Relaxed structures from a DFT study of Er on C's site in Si2CN4 (Aea2)

They can include metastable forms and reference structures, such as a clean host or a free molecule. Learned potentials proposed many of the starting structures, and made any amorphous part.

A periodic cell (C11ErN48Si24, charge -4, atomic moments summing to 0.6 μB), relaxed in r2SCAN with forces of up to 0.14 eV/Å left:
84
Lattice="10.9346 0 0 5.4673 -6.963 -7.2743 5.4673 6.963 -7.2743" pbc="T T T"
C 16.421 -0.041 -14.329
Er 12.773 -0.24 -14.176
N 13.501 -1.053 -11.968
N 19.261 -1.232 -11.789
C 19.119 -0.035 -11.845
N 18.943 1.162 -11.837
N 13.377 1.209 -11.489
C 12.991 0.019 -11.227
C 11.743 -0.126 -10.174
N 11.352 -1.344 -9.894
Si 10.52 -2.745 -9.775
Si 11.439 2.637 -9.768
Si 13.113 -4.212 -9.702
Si 15.832 -2.824 -9.655
N 11.204 0.984 -9.693
Si 16.872 2.836 -9.668
Si 14.109 4.022 -9.742
Si 7.708 -4.154 -9.621
Si 8.69 4.197 -9.645
C 16.35 -0.001 -9.409
N 16.642 1.165 -9.427
N 16.071 -1.173 -9.322
N 8.938 -3.055 -8.997
N 11.593 -3.886 -8.943
N 17.1 -3.719 -8.905
N 14.318 -3.236 -8.933
N 12.895 3.133 -8.909
N 7.441 3.23 -8.924
N 10.174 3.623 -8.924
N 15.609 3.716 -8.945
N 9.161 -0.813 -7.418
Si 11.42 -4.174 -7.268
Si 14.139 -2.855 -7.267
Si 8.851 -2.504 -7.348
Si 10.36 4.093 -7.285
Si 15.871 4.273 -7.27
Si 6.212 -3.785 -7.152
C 8.653 0.259 -7.209
Si 13.081 2.812 -7.248
Si 7.622 2.906 -7.242
N 13.646 -1.235 -7.069
N 10.878 5.72 -7.128
N 5.498 5.785 -7.105
C 13.545 -0.033 -7.038
N 11.026 -5.804 -6.927
N 13.447 1.168 -6.941
N 8.185 1.34 -6.939
N 12.944 -3.848 -6.506
N 10.246 -3.174 -6.527
N 15.639 -3.126 -6.51
N 7.475 -2.841 -6.471
N 6.078 3.069 -6.532
N 11.544 3.133 -6.468
N 14.294 3.792 -6.52
N 8.8 3.977 -6.505
N 6.677 -5.181 -6.351
Si 7.462 -4.278 -5.007
Si 5.988 2.783 -4.856
Si 13.086 -4.166 -4.814
Si 10.3 -2.881 -4.83
Si 4.838 -2.789 -4.822
Si 11.382 2.822 -4.78
Si 14.164 4.088 -4.838
Si 8.591 4.337 -4.779
N 10.68 -1.213 -4.566
N 4.987 -1.116 -4.622
C 5.383 0.014 -4.573
C 10.819 -0.013 -4.556
N 5.769 1.15 -4.466
N 10.943 1.194 -4.495
N 11.563 -3.817 -4.087
N 6.086 -3.628 -4.065
N 8.818 -3.303 -4.126
N 3.317 -3.145 -4.066
N 7.503 3.146 -4.095
N 12.931 3.126 -4.058
N 4.718 3.66 -4.115
N 10.184 3.88 -4.079
C 2.806 0.032 -2.43
N 8.241 -1.277 -2.268
C 8.16 -0.078 -2.235
N 8.066 1.129 -2.156
N 2.928 -1.143 -1.866
N 2.537 1.179 -1.885

A periodic cell (C11ErN48Si24, charge -3), relaxed in r2SCAN:
84
Lattice="10.9346 0 0 5.4673 -6.963 -7.2743 5.4673 6.963 -7.2743" pbc="T T T"
C 16.401 -0.031 -14.337
Er 12.739 -0.246 -13.781
C 19.129 -0.035 -11.852
N 19.301 -1.226 -11.792
N 13.523 -1.147 -11.784
N 18.926 1.156 -11.846
N 13.335 1.124 -11.63
C 12.98 -0.026 -11.171
C 11.737 -0.12 -10.138
N 11.332 -1.331 -9.864
Si 10.531 -2.745 -9.785
Si 11.44 2.645 -9.766
Si 13.106 -4.239 -9.697
Si 7.706 -4.036 -9.663
Si 15.818 -2.818 -9.672
N 11.207 1.001 -9.687
Si 16.862 2.842 -9.67
Si 14.11 4.018 -9.747
Si 8.704 4.122 -9.668
N 16.046 -1.163 -9.368
C 16.329 0.01 -9.423
N 16.619 1.178 -9.411
N 8.945 -3.027 -8.998
N 11.584 -3.892 -8.949
N 17.112 -3.686 -8.923
N 14.317 -3.254 -8.943
N 12.901 3.122 -8.918
N 7.432 3.25 -8.922
N 10.178 3.63 -8.921
N 15.622 3.759 -8.949
N 9.222 -0.779 -7.432
Si 11.411 -4.166 -7.274
Si 14.132 -2.856 -7.28
Si 8.858 -2.454 -7.346
Si 13.087 2.804 -7.255
Si 10.356 4.097 -7.273
Si 15.877 4.277 -7.257
Si 6.232 -3.704 -7.172
C 8.703 0.288 -7.223
Si 7.619 2.911 -7.239
N 13.627 -1.238 -7.093
N 10.847 5.731 -7.149
C 13.544 -0.035 -7.047
N 8.229 1.366 -6.954
N 5.523 5.775 -6.993
N 10.998 -5.794 -6.932
N 13.462 1.167 -6.932
N 12.937 -3.849 -6.513
N 10.234 -3.17 -6.533
N 15.639 -3.112 -6.52
N 7.464 -2.739 -6.476
N 6.073 3.046 -6.54
N 11.544 3.129 -6.48
N 14.297 3.795 -6.537
N 8.784 4.005 -6.501
N 6.752 -5.112 -6.432
Si 7.458 -4.263 -5.023
Si 5.986 2.754 -4.863
Si 14.187 4.106 -4.863
Si 13.071 -4.182 -4.829
Si 10.291 -2.896 -4.836
Si 4.833 -2.795 -4.83
Si 11.394 2.807 -4.796
Si 8.601 4.272 -4.746
N 10.636 -1.225 -4.551
N 4.911 -1.126 -4.564
C 5.35 -0.007 -4.564
C 10.825 -0.032 -4.557
N 5.754 1.121 -4.484
N 11.012 1.168 -4.502
N 11.56 -3.816 -4.09
N 6.083 -3.642 -4.077
N 8.817 -3.365 -4.126
N 3.317 -3.182 -4.073
N 7.507 3.08 -4.101
N 12.935 3.17 -4.083
N 4.726 3.649 -4.121
N 10.187 3.834 -4.085
N 8.215 -1.291 -2.318
C 8.136 -0.095 -2.239
C 2.8 0.048 -2.157
N 2.626 1.244 -2.155
N 8.039 1.107 -2.113
N 2.965 -1.154 -2.015

A periodic cell (C23ErN96Si48, charge -1), relaxed in r2SCAN with forces of up to 0.12 eV/Å left:
168
Lattice="0 -13.9259 0 0 0 -14.5487 10.9346 -6.963 -7.2743" pbc="T T T"
N 10.927 -8.114 -21.674
N 10.242 -17.19 -21.064
Si 7.66 -18.093 -19.391
Si 10.387 -16.763 -19.398
Si 8.763 -9.779 -19.446
N 10.648 -15.109 -19.159
C 10.901 -13.934 -19.154
C 8.207 -6.977 -19.159
N 8.374 -8.168 -19.119
N 8.015 -5.786 -19.114
N 7.537 -10.749 -18.679
N 10.256 -10.165 -18.666
N 8.862 -17.117 -18.64
Si 8.725 -16.743 -16.97
Si 7.709 -11.093 -17.005
Si 4.998 -9.764 -17.038
Si 10.442 -9.788 -17.004
Si 5.986 -4.142 -16.967
N 5.518 -8.158 -16.934
N 10.893 -8.174 -16.762
C 5.549 -6.958 -16.825
N 8.338 -15.115 -16.7
C 8.22 -13.916 -16.744
N 8.095 -12.716 -16.721
N 5.593 -5.76 -16.673
N 6.185 -10.747 -16.259
N 7.494 -17.699 -16.212
N 10.235 -17.102 -16.214
N 8.918 -10.113 -16.248
N 3.477 -10.039 -16.249
N 4.769 -3.153 -16.225
N 3.676 -7.791 -14.674
Si 6.029 -11.07 -14.579
Si 8.765 -9.774 -14.569
Si 3.399 -9.473 -14.586
Si 7.649 -18.068 -14.54
Si 10.395 -16.764 -14.54
Si 4.923 -16.717 -14.549
Si 2.171 -4.108 -14.539
Si 0.82 -10.859 -14.427
C 3.153 -6.733 -14.435
N 5.289 -15.086 -14.299
N 10.767 -15.138 -14.252
C 5.498 -13.897 -14.33
N 5.668 -12.708 -14.303
N 8.397 -8.148 -14.284
C 8.197 -6.96 -14.31
N 7.997 -5.771 -14.273
Er 1.821 -14.328 -14.186
N 2.684 -5.658 -14.153
N 6.12 -17.704 -13.796
N 8.879 -17.121 -13.78
N 7.552 -10.753 -13.834
N 4.826 -10.121 -13.828
N 10.274 -10.143 -13.816
N 0.654 -3.85 -13.822
N 3.358 -3.028 -13.832
N 2.027 -9.845 -13.71
N 1.468 -12.23 -13.634
Si 2.106 -11.174 -12.322
Si 7.69 -11.125 -12.158
Si 0.529 -4.173 -12.153
Si 8.737 -16.778 -12.096
Si 4.917 -9.837 -12.135
Si 10.422 -9.811 -12.131
Si 5.98 -4.173 -12.122
Si 3.246 -2.781 -12.112
N 2.812 -15.056 -12.03
C 8.223 -13.954 -11.896
N 8.067 -12.759 -11.917
N 10.827 -8.19 -11.857
C 5.434 -6.998 -11.881
N 5.605 -5.798 -11.873
N 8.379 -15.149 -11.819
N 5.258 -8.188 -11.832
N 0.203 -5.789 -11.802
C 2.737 -13.9 -11.561
N 7.5 -17.743 -11.373
N 6.178 -10.778 -11.409
N 0.686 -10.704 -11.358
N 3.432 -10.287 -11.429
N 8.904 -10.168 -11.405
N 2.047 -3.776 -11.387
N 4.766 -3.177 -11.387
N 10.251 -17.163 -11.347
N 2.577 -12.75 -11.296
Si 3.249 -9.886 -9.78
Si 7.675 -18.119 -9.696
Si 4.933 -16.783 -9.699
Si 10.431 -16.817 -9.661
Si 0.519 -11.115 -9.72
Si 6.012 -11.141 -9.733
Si 8.747 -9.826 -9.719
Si 2.206 -4.207 -9.726
N 2.889 -8.231 -9.551
C 2.732 -7.037 -9.553
C 5.468 -13.963 -9.483
N 5.679 -12.78 -9.475
N 8.328 -8.204 -9.505
C 8.193 -7.01 -9.487
N 2.58 -5.837 -9.497
C 0.004 -0.002 -9.479
N 10.808 -15.186 -9.396
N 5.252 -15.15 -9.438
N 0.054 -12.724 -9.402
N 8.033 -5.814 -9.434
N 6.157 -17.739 -8.952
N 7.517 -10.783 -8.979
N 4.768 -10.204 -8.989
N 10.231 -10.214 -8.971
N 0.699 -3.828 -8.964
N 3.423 -3.24 -8.957
N 8.901 -17.163 -8.948
N 2.027 -10.78 -8.947
Si 8.756 -16.802 -7.27
Si 2.193 -11.127 -7.285
Si 7.706 -11.129 -7.3
Si 4.94 -9.825 -7.323
Si 10.444 -9.657 -7.3
Si 0.543 -4.165 -7.287
Si 5.998 -4.174 -7.272
Si 3.267 -2.847 -7.29
N 8.369 -15.162 -7.051
N 2.908 -15.14 -7.053
C 8.22 -13.965 -7.071
C 2.731 -13.948 -7.054
N 5.305 -8.19 -7.075
C 5.462 -6.996 -7.076
N 2.554 -12.757 -6.989
N 8.061 -12.768 -7.037
C 0.001 -6.982 -7.02
N 0.17 -5.788 -6.994
N 5.61 -5.799 -7.018
N 6.165 -10.782 -6.566
N 3.427 -10.166 -6.551
N 8.898 -10.143 -6.56
N 7.503 -17.733 -6.519
N 0.685 -10.765 -6.514
N 2.053 -3.801 -6.527
N 4.775 -3.203 -6.523
Si 4.933 -16.748 -4.853
Si 6.034 -11.119 -4.889
Si 3.29 -9.786 -4.883
Si 0.553 -11.127 -4.838
Si 2.212 -4.148 -4.849
N 5.317 -15.128 -4.587
C 0.058 -13.958 -4.602
C 5.499 -13.937 -4.629
N 0.243 -12.767 -4.561
N 5.674 -12.747 -4.598
N 2.957 -8.146 -4.625
C 2.809 -6.95 -4.633
N 2.676 -5.752 -4.583
N 6.133 -17.726 -4.096
N 2.061 -10.713 -4.097
N 4.796 -10.178 -4.144
N 0.692 -3.836 -4.109
N 3.397 -3.121 -4.098
Si 2.261 -11.027 -2.416
Si 0.522 -4.185 -2.422
Si 3.25 -2.81 -2.416
N 2.741 -12.69 -2.266
C 2.826 -13.886 -2.232
C 0.059 -7.031 -2.177
N 0.262 -5.843 -2.181
N 2.861 -15.089 -1.987
N 2.043 -3.782 -1.682
N 0.748 -10.802 -1.631

A periodic cell (C23ErN96Si48, charge +1), relaxed in r2SCAN:
168
Lattice="0 -13.9259 0 0 0 -14.5487 10.9346 -6.963 -7.2743" pbc="T T T"
N 10.257 -17.38 -21.101
Si 10.45 -16.827 -19.469
Si 7.671 -18.009 -19.424
N 10.862 -15.175 -19.363
Si 8.744 -9.702 -19.376
N 8.026 -5.714 -19.196
C 8.212 -6.903 -19.142
N 8.39 -8.091 -19.02
N 8.917 -17.071 -18.682
N 7.525 -10.701 -18.654
N 10.242 -10.132 -18.631
Si 8.761 -16.705 -17.008
Si 7.663 -11.068 -16.975
Si 4.906 -9.762 -16.956
Si 10.402 -9.768 -16.963
Si 6.015 -4.115 -16.99
C 8.217 -13.884 -16.759
N 8.418 -15.073 -16.743
N 8.016 -12.697 -16.714
N 10.797 -8.153 -16.68
N 5.194 -8.118 -16.681
C 5.425 -6.934 -16.737
N 5.646 -5.747 -16.735
N 7.525 -17.656 -16.244
N 10.263 -17.084 -16.24
N 6.144 -10.709 -16.219
N 3.387 -10.198 -16.216
N 8.878 -10.105 -16.214
N 4.771 -3.163 -16.235
Si 7.682 -18.021 -14.568
Si 10.415 -16.72 -14.569
Si 0.463 -11.593 -14.578
Si 4.908 -16.754 -14.548
Si 5.983 -11.095 -14.548
Si 3.156 -9.907 -14.523
Si 8.719 -9.739 -14.545
Si 2.148 -4.217 -14.522
N 0.135 -0.832 -14.424
N 5.173 -15.103 -14.293
N 10.807 -15.108 -14.288
C 5.422 -13.921 -14.321
C 10.931 -13.91 -14.303
N 5.657 -12.738 -14.301
C 2.54 -7.085 -14.271
C 8.221 -6.916 -14.314
N 8.063 -5.722 -14.312
N 2.697 -8.286 -14.246
N 8.394 -8.109 -14.242
N 2.361 -5.885 -14.245
N 6.169 -17.669 -13.812
N 8.905 -17.067 -13.8
N 2.009 -11.032 -13.825
N 7.492 -10.695 -13.79
N 4.723 -10.17 -13.807
N 10.239 -10.118 -13.795
N 0.679 -3.645 -13.788
N 3.423 -3.299 -13.807
Si 8.751 -16.696 -12.126
Si 2.204 -11.223 -12.113
Si 7.67 -11.062 -12.12
Si 4.91 -9.785 -12.14
Si 10.416 -9.815 -12.127
C -0.001 -7.005 -12.053
Si 0.486 -4.154 -12.142
Si 5.993 -4.123 -12.141
Si 3.224 -2.896 -12.142
N 0.07 -5.797 -11.984
N 2.81 -15.208 -11.915
C 8.262 -13.868 -11.879
N 8.089 -12.675 -11.859
N 5.264 -8.146 -11.891
C 5.457 -6.955 -11.929
N 5.663 -5.766 -11.908
N 8.448 -15.06 -11.838
C 2.69 -14.013 -11.847
N 10.894 -8.179 -11.783
N 2.575 -12.819 -11.703
N 7.502 -17.64 -11.387
N 10.258 -17.117 -11.367
N 0.697 -10.807 -11.374
N 6.165 -10.708 -11.366
N 3.407 -10.188 -11.398
N 8.896 -10.074 -11.362
N 2.021 -3.871 -11.378
N 4.752 -3.189 -11.385
Si 7.617 -17.953 -9.71
Si 10.454 -16.81 -9.673
Si 4.879 -16.677 -9.725
Si 0.54 -11.115 -9.693
Si 6.05 -11.054 -9.684
Si 3.273 -9.791 -9.725
Si 8.793 -9.685 -9.69
Si 2.181 -4.169 -9.692
N 5.183 -15.026 -9.521
C 5.489 -13.86 -9.476
N 2.909 -8.16 -9.501
N 8.761 -7.957 -9.488
C 2.731 -6.97 -9.458
C 8.238 -6.84 -9.495
N 7.841 -5.719 -9.476
N 10.931 -15.184 -9.402
C 10.923 -13.971 -9.42
C 0.01 -13.92 -9.419
N 10.911 -12.754 -9.388
N 0.159 -12.724 -9.358
N 5.804 -12.698 -9.375
N 2.555 -5.78 -9.351
N 6.132 -17.58 -8.95
N 8.908 -17.103 -8.961
N 2.06 -10.741 -8.955
N 4.796 -10.122 -8.959
N 10.369 -9.927 -8.953
N 3.386 -3.16 -8.957
N 7.564 -10.594 -8.931
N 0.669 -3.794 -8.945
Si 8.799 -16.75 -7.273
Si 2.232 -11.089 -7.286
Si 7.763 -11.015 -7.254
Si 4.969 -9.738 -7.286
Si 0.514 -4.142 -7.275
Si 5.977 -4.06 -7.282
Si 3.227 -2.8 -7.279
Si 10.494 -9.416 -7.185
C 8.382 -13.863 -7.07
N 8.172 -12.666 -7.055
C 5.47 -6.899 -7.078
N 5.618 -5.701 -7.063
N 2.808 -15.112 -7.006
N 8.609 -15.057 -7.048
C 2.709 -13.91 -7.035
N 2.595 -12.711 -6.986
N 5.328 -8.099 -7.047
N 0.121 -5.75 -6.976
N 7.486 -17.604 -6.54
N 0.703 -10.731 -6.546
N 6.208 -10.693 -6.534
N 3.454 -10.123 -6.534
N 8.935 -9.956 -6.525
N 2.025 -3.783 -6.517
N 4.747 -3.12 -6.522
Si 0.539 -11.068 -4.884
Si 6.022 -11.07 -4.862
Si 3.28 -9.786 -4.859
Si 2.185 -4.178 -4.853
Si 4.907 -16.709 -4.843
C 0.038 -13.938 -4.71
C 5.429 -13.89 -4.614
N 0.147 -12.741 -4.648
N 5.654 -12.707 -4.64
N 2.852 -8.186 -4.569
C 2.704 -6.992 -4.613
N 2.546 -5.798 -4.592
N 5.18 -15.07 -4.519
N 6.158 -17.649 -4.111
N 2.051 -10.772 -4.12
N 4.781 -10.133 -4.09
N 0.67 -3.826 -4.075
N 3.404 -3.219 -4.097
Si 2.21 -11.148 -2.455
Si 0.499 -4.192 -2.387
Si 3.244 -2.927 -2.421
C 2.81 -14.006 -2.292
N 2.682 -12.814 -2.345
N 2.657 -15.22 -2.188
Er 0.23 -0.555 -2.001
N 0.655 -10.997 -1.711
N 2.045 -3.908 -1.672
N 0.017 -13.286 -0.262

A periodic cell (C23ErN96Si48, charge +3), relaxed in r2SCAN with forces of up to 0.12 eV/Å left:
168
Lattice="0 -13.9259 0 0 0 -14.5487 10.9346 -6.963 -7.2743" pbc="T T T"
N 10.229 -17.096 -21.041
Si 7.706 -18.037 -19.401
Si 8.731 -9.731 -19.37
Si 10.425 -16.712 -19.339
N 10.85 -15.095 -19.156
C 8.249 -6.922 -19.151
N 8.155 -5.723 -19.201
N 8.36 -8.12 -19.058
N 6.181 -17.741 -18.658
N 7.527 -10.75 -18.671
N 10.255 -10.111 -18.658
N 8.899 -17.052 -18.634
Si 7.679 -11.133 -16.994
Si 4.936 -9.829 -16.979
Si 10.419 -9.803 -16.968
Si 6.047 -4.209 -16.988
Si 8.744 -16.749 -16.942
C 8.205 -13.948 -16.713
N 8.043 -12.755 -16.744
N 5.184 -8.197 -16.659
N 10.804 -8.195 -16.652
C 5.441 -7.019 -16.734
N 5.683 -5.839 -16.746
N 8.363 -15.141 -16.619
N 7.545 -17.764 -16.223
N 10.264 -17.13 -16.213
N 6.16 -10.779 -16.235
N 3.419 -10.27 -16.209
N 8.895 -10.169 -16.243
N 4.816 -3.255 -16.227
Si 4.978 -16.799 -14.55
Si 6.002 -11.149 -14.559
Si 8.735 -9.816 -14.574
Si 2.209 -4.137 -14.557
Si 7.701 -18.119 -14.546
Si 10.426 -16.784 -14.54
Si 0.542 -10.956 -14.521
Si 3.289 -9.803 -14.549
N 2.847 -8.184 -14.353
C 2.65 -6.99 -14.363
N 5.337 -15.167 -14.314
C 5.477 -13.969 -14.331
N 5.599 -12.768 -14.298
N 8.385 -8.196 -14.262
C 8.239 -7 -14.296
N 2.425 -5.803 -14.337
N 10.866 -15.19 -14.226
N 8.11 -5.801 -14.245
N 0.015 -13.818 -14.001
N 6.182 -17.773 -13.794
N 8.902 -17.121 -13.798
N 2.047 -10.783 -13.793
N 7.516 -10.779 -13.815
N 4.785 -10.167 -13.802
N 10.261 -10.186 -13.834
N 0.715 -3.618 -13.813
N 3.457 -3.231 -13.809
Si 10.409 -9.842 -12.181
Si 8.738 -16.72 -12.144
Si 2.205 -11.146 -12.091
Si 7.667 -11.122 -12.143
Si 4.939 -9.81 -12.12
Si 6.028 -4.183 -12.115
Si 0.53 -4.098 -12.144
Si 3.293 -2.856 -12.132
C 0.013 -6.93 -11.978
N 0.115 -5.732 -12.047
N 2.911 -15.155 -11.905
C 2.737 -13.964 -11.913
C 8.237 -13.911 -11.874
N 2.559 -12.77 -11.882
N 5.316 -8.184 -11.865
N 10.797 -8.155 -11.948
C 5.512 -6.996 -11.857
C 10.903 -6.968 -11.879
N 8.381 -15.108 -11.837
N 8.109 -12.715 -11.834
N 5.735 -5.811 -11.769
N 7.547 -17.707 -11.372
N 10.261 -17.076 -11.369
N 0.69 -10.766 -11.367
N 6.164 -10.775 -11.372
N 3.423 -10.172 -11.373
N 8.893 -10.116 -11.406
N 2.055 -3.81 -11.399
N 4.802 -3.219 -11.378
Si 7.694 -17.982 -9.7
Si 4.942 -16.777 -9.703
Si 10.39 -16.645 -9.719
Si 0.531 -11.149 -9.689
Si 6.005 -11.141 -9.695
Si 3.258 -9.824 -9.688
Si 8.73 -9.793 -9.742
Si 2.211 -4.193 -9.724
N 8.428 -8.075 -9.53
C 2.732 -7.014 -9.472
C 8.225 -6.894 -9.509
N 2.586 -5.818 -9.479
N 5.345 -15.16 -9.421
C 5.533 -13.969 -9.444
N 0.138 -12.765 -9.44
N 5.741 -12.78 -9.404
N 2.879 -8.209 -9.405
N 8.367 -5.669 -9.389
C 0.004 -0.036 -9.442
Er 10.729 -20.146 -9.169
N 6.177 -17.762 -8.959
N 7.517 -10.678 -8.951
N 10.267 -10.045 -8.988
N 0.694 -3.84 -8.973
N 3.431 -3.228 -8.966
N 8.893 -16.994 -8.944
N 2.052 -10.813 -8.939
N 4.778 -10.189 -8.947
N 10.735 -7.768 -7.496
Si 8.713 -16.651 -7.256
Si 2.205 -11.188 -7.267
Si 7.692 -11.028 -7.269
Si 4.92 -9.812 -7.275
Si 10.401 -9.716 -7.306
Si 0.543 -4.214 -7.303
Si 6.027 -4.177 -7.272
Si 3.272 -2.882 -7.291
N 2.892 -15.19 -7
N 8.446 -15.019 -6.971
C 2.734 -13.997 -7.017
C 8.306 -13.82 -7.016
N 2.564 -12.803 -6.951
N 8.193 -12.62 -7.009
N 5.274 -8.183 -7.012
C 0.038 -7.026 -7.022
C 5.51 -7.001 -7.038
N 0.149 -5.826 -7.019
N 5.775 -5.822 -7.014
N 7.528 -17.651 -6.529
N 0.672 -10.855 -6.506
N 6.169 -10.749 -6.53
N 3.412 -10.202 -6.518
N 8.895 -9.979 -6.544
N 2.057 -3.857 -6.539
N 4.787 -3.239 -6.537
Si 4.962 -16.783 -4.87
Si 6.013 -11.135 -4.859
Si 3.267 -9.825 -4.852
Si 2.214 -4.205 -4.867
Si 0.523 -11.116 -4.832
N 5.312 -15.152 -4.611
C 5.483 -13.958 -4.637
N 5.641 -12.762 -4.598
N 2.832 -8.224 -4.556
C 2.685 -7.027 -4.585
N 2.519 -5.832 -4.54
N 0.05 -12.733 -4.292
N 2.057 -10.84 -4.086
N 4.777 -10.182 -4.103
N 0.702 -3.772 -4.111
N 3.442 -3.237 -4.119
Si 3.337 -2.913 -2.451
Si 2.206 -11.17 -2.422
Si 0.537 -4.119 -2.441
N 3.037 -15.132 -2.227
C 2.674 -14.005 -2.182
C 0.06 -6.933 -2.15
N 2.136 -12.886 -2.071
N 0.024 -8.146 -2.089
N 0.104 -5.73 -2.142
N 0.601 -10.846 -1.699
N 2.046 -3.753 -1.686

A periodic cell (C23ErN96Si48, atomic moments summing to 0.6 μB), relaxed in r2SCAN:
168
Lattice="0 -13.9259 0 0 0 -14.5487 10.9346 -6.963 -7.2743" pbc="T T T"
N 10.673 -19.507 -21.338
N 10.256 -16.874 -21.097
Er 10.928 -20.881 -19.868
Si 8.797 -9.772 -19.451
Si 7.619 -18.044 -19.396
Si 10.355 -16.683 -19.406
N 8.717 -8.044 -19.225
C 8.195 -6.938 -19.168
N 7.843 -5.796 -19.069
N 10.606 -15.081 -18.951
C 10.933 -13.923 -19
N 7.513 -10.609 -18.663
N 10.277 -10.19 -18.663
N 8.872 -17.154 -18.641
Si 8.7 -16.734 -16.976
Si 7.679 -11.066 -17.007
Si 4.931 -9.767 -16.982
Si 10.432 -9.826 -16.989
Si 5.97 -4.119 -16.97
C 8.191 -13.904 -16.811
N 8.076 -12.702 -16.831
N 10.859 -8.17 -16.84
C 10.932 -6.963 -16.805
C 5.457 -6.945 -16.75
N 8.305 -15.104 -16.744
N 5.332 -8.144 -16.722
N 5.596 -5.748 -16.727
N 7.49 -17.703 -16.221
N 10.216 -17.091 -16.22
N 6.165 -10.736 -16.245
N 3.417 -10.119 -16.237
N 8.912 -10.126 -16.237
N 4.763 -3.156 -16.214
Si 7.657 -18.075 -14.551
Si 6.007 -11.115 -14.572
Si 3.247 -9.796 -14.556
Si 8.744 -9.786 -14.553
Si 2.221 -4.184 -14.555
Si 4.933 -16.75 -14.537
Si 10.382 -16.74 -14.54
Si 0.424 -11.112 -14.537
N 10.756 -15.116 -14.279
C 5.498 -13.943 -14.32
C 10.932 -13.925 -14.305
N 5.657 -12.748 -14.325
N 8.368 -8.159 -14.31
C 2.822 -6.974 -14.325
C 8.21 -6.965 -14.33
N 2.77 -5.77 -14.342
N 8.061 -5.77 -14.303
N 5.345 -15.137 -14.248
N 2.897 -8.175 -14.243
N 0.251 -1.37 -14.057
N 6.14 -17.746 -13.797
N 8.868 -17.102 -13.798
N 2.013 -10.752 -13.834
N 7.519 -10.75 -13.814
N 4.771 -10.177 -13.817
N 10.257 -10.14 -13.804
N 0.674 -4.007 -13.823
N 3.41 -3.163 -13.793
Si 2.133 -11.114 -12.178
Si 8.719 -16.761 -12.115
Si 7.676 -11.12 -12.133
Si 4.919 -9.839 -12.14
Si 10.397 -9.78 -12.121
Si 0.575 -4.2 -12.133
Si 6.012 -4.2 -12.122
Si 3.312 -2.84 -12.121
N 2.209 -12.843 -11.958
C 2.735 -13.949 -11.898
C 8.188 -13.945 -11.893
N 8.038 -12.75 -11.889
N 10.717 -8.146 -11.864
C 5.437 -7.017 -11.888
C 10.931 -6.96 -11.886
N 5.649 -5.83 -11.868
N 3.093 -15.087 -11.795
N 8.332 -15.141 -11.84
N 5.218 -8.203 -11.847
N 0.326 -5.803 -11.68
N 7.518 -17.75 -11.371
N 10.237 -17.113 -11.38
N 6.157 -10.771 -11.387
N 0.653 -10.696 -11.39
N 3.417 -10.279 -11.389
N 8.888 -10.159 -11.374
N 2.058 -3.73 -11.366
N 4.802 -3.231 -11.365
Si 7.687 -18.092 -9.687
Si 4.961 -16.769 -9.695
Si 10.398 -16.744 -9.701
Si 0.498 -11.063 -9.716
Si 6 -11.121 -9.708
Si 3.25 -9.822 -9.732
Si 8.746 -9.79 -9.689
Si 2.231 -4.153 -9.702
N 0.069 -12.72 -9.574
N 2.853 -8.186 -9.555
N 5.337 -15.14 -9.451
N 10.766 -15.114 -9.467
C 5.475 -13.943 -9.476
C 10.931 -13.921 -9.491
C 2.74 -6.984 -9.538
N 2.626 -5.784 -9.474
N 5.599 -12.744 -9.448
N 8.332 -8.177 -9.428
C 8.208 -6.979 -9.448
N 8.055 -5.784 -9.423
N 2.018 -10.763 -8.963
N 7.513 -10.767 -8.962
N 4.765 -10.152 -8.971
N 6.167 -17.732 -8.939
N 8.88 -17.09 -8.95
N 10.259 -10.135 -8.95
N 0.714 -3.798 -8.945
N 3.44 -3.185 -8.947
Si 8.708 -16.699 -7.28
Si 2.186 -11.102 -7.279
Si 7.684 -11.088 -7.282
Si 4.923 -9.772 -7.298
Si 10.506 -9.766 -7.261
Si 0.548 -4.147 -7.264
Si 5.999 -4.138 -7.263
Si 3.273 -2.813 -7.276
N 8.157 -15.114 -7.064
C 2.72 -13.922 -7.055
N 5.272 -8.139 -7.053
N 2.872 -15.117 -7.028
C 8.108 -13.91 -7.048
N 2.56 -12.728 -7.035
N 8.036 -12.709 -6.968
C 5.433 -6.944 -7.046
N 0.175 -5.77 -7.001
N 5.59 -5.751 -6.972
N 8.916 -10.13 -6.558
N 7.521 -17.722 -6.519
N 0.672 -10.746 -6.53
N 6.159 -10.71 -6.543
N 3.41 -10.137 -6.54
N 2.062 -3.784 -6.522
N 4.79 -3.143 -6.524
Si 6.011 -11.048 -4.867
Si 3.254 -9.765 -4.859
Si 4.919 -16.687 -4.848
Si 0.532 -11.103 -4.846
Si 2.21 -4.124 -4.839
N 5.285 -15.058 -4.597
C 5.494 -13.87 -4.615
N 0.21 -12.737 -4.587
N 5.71 -12.684 -4.573
N 2.895 -8.135 -4.616
C 2.742 -6.939 -4.618
N 2.595 -5.744 -4.563
N 6.128 -17.657 -4.091
N 2.041 -10.724 -4.1
N 4.773 -10.116 -4.114
N 0.693 -3.768 -4.105
N 3.413 -3.135 -4.096
Si 2.182 -11.092 -2.416
Si 0.531 -4.135 -2.425
Si 3.245 -2.792 -2.412
C 2.722 -13.905 -2.173
N 2.588 -12.707 -2.154
N 0.161 -5.764 -2.189
N 2.883 -15.099 -2.147
N 0.671 -10.742 -1.676
N 2.05 -3.791 -1.675
